First-principles data

NaYF4 (P4/mmm) by PET-MAD-S 1.6 (machine-learned potential) -> formation energy -4.02 eV/atom [experimental value: NaYF4 (alloy, P-6): formation enthalpy = -2311 kJ/mol (298 K, oxide melt solution calorimetry)]
MoRh2Cu (I4/mmm) by DFT-HSE06 -> formation energy -0.17 eV/atom
ZrRuPdGa (F-43m) by PET-OMat-S (machine-learned potential) -> formation energy -0.59 eV/atom
Ti2Pt2SnSi (P-4m2) by DFT-r2SCAN -> formation energy -0.98 eV/atom
Y2Se3 (R-3c) by MS2 (remark: doubtful: it includes the strain energy of another functional's geometry) -> formation energy -2.01 eV/atom
AsOBr (P4/nmm) by SevenNet-0+D3(BJ) (machine-learned potential) -> formation energy -0.83 eV/atom
CaZrPbO5 (P-1) by DFT-PBEsol -> formation energy -2.39 eV/atom
LaPd2B2C (I4/mmm) by r²SCAN+SOC -> formation energy -0.60 eV/atom